| Crystal | Space group | Case | Method | Remark | Result | experiment |
|---|---|---|---|---|---|---|
| ScNb11N20 | Pm | (100) slab | r²SCAN | - | surface energy per unit area 0.67 J m-2 | - |
| ordered Hg0.5Cd0.5BeTe2 | I-4 | - | r²SCAN | - | average volume per atom 28.2 Å³ per atom | - |
| MgAl2C2 | P63mc | - | r²SCAN | - | average volume per atom 12.2 Å³ per atom | MgAl2C2 (P-3m1): volume 11.49 Å³/atom (298 K, diffraction) |
| PtTl2 | I4/mcm | (110) slab | r²SCAN+rVV10 | - | electron work function 3.87 eV | - |
| Pt4Br7F9 | P2 | - | HSE | - | theoretical direct band gap 1.92 eV; theoretical band gap in the presence of spin-orbit coupling 1.74 eV | - |
| LiV3Cu3 | Cmmm | (010) slab | RPBE | on (010), C next to Cu, O to Cu and Li | RPBE dissociative adsorption energy of CO2 (adjacent fragments) -0.25 eV | - |
| EuMg7Ga8Al8O32 | C2 | - | r²SCAN | - | bulk elastic modulus 195 GPa | - |
| Pt2Nb4N3 | R-3m | - | r²SCAN | - | bulk elastic modulus 275 GPa | - |